First-principles data

1. CsBF4 (I41/amd): r2SCAN+rVV10 calculated minimum direct band gap 8.26 eV
2. CuRbS₃Zr (Cmcm, #63): DFT-HSE06 calculated minimum direct band gap 1.50 eV [experiment: band gap = 1.44 eV (diffuse reflectance)]
3. AgBi₂NaS₄ (Imma, #74): DFT-HSE06 calculated minimum direct band gap 2.24 eV
4. Cs₂O₃Zr (Cmcm, #63): r2SCAN0 calculated minimum direct band gap 6.51 eV, volumetric mass density 5.22 g cm⁻³, energy relative to the most stable decomposition products -72 meV/atom [experiment: density = 5.2 g/cm³ (orthorhombic, theoretical (X-ray) density)]
5. KLi2PS4 (I-42m): DFT-HSE06 calculated minimum direct band gap 3.47 eV
6. ordered Au₂Se₀.₅S₀.₅ (P4mm, #99): DFT-HSE06 calculated minimum direct band gap 1.17 eV
7. BaGeF6 (R-3m): DFT-HSE06 calculated minimum direct band gap 8.56 eV
8. AuCl₅Li₄ (P1̄, #2): r2SCANh calculated minimum direct band gap 3.74 eV, calculated SOC-corrected band gap 3.52 eV, volumetric mass density 3.52 g cm⁻³, energy relative to the most stable decomposition products 31 meV/atom
9. Ag₂Br₄Hg (Cmmm, #65): DFT-HSE06 calculated minimum direct band gap 1.78 eV
10. Li₃MgO₅Ta (P1̄, #2): DFT-HSE06 calculated minimum direct band gap 5.93 eV
11. CoAuS2 (R-3m): DFT-PBE calculated minimum direct band gap 0.84 eV
12. IPSr₂ (P6₃/mmc, #194): HSEsol calculated minimum direct band gap 2.40 eV, calculated SOC-corrected band gap 2.25 eV, volumetric mass density 4.10 g cm⁻³, energy relative to the most stable decomposition products -68 meV/atom
13. BiCaF₆K (P6̄, #174): DFT-HSE06 calculated minimum direct band gap 7.10 eV, volumetric mass density 5.28 g cm⁻³
14. F₆ReV (R3, #146): r2SCAN+U calculated minimum direct band gap 1.38 eV
15. O₃PdSe (P2₁/m, #11): DFT-HSE06 calculated minimum direct band gap 3.22 eV
16. cubic BaZrO3 (Pm-3m): DFT-r2SCAN calculated minimum direct band gap 3.96 eV [experiment: smallest direct gap = 5.3 eV (cubic perovskite, Γ-Γ)]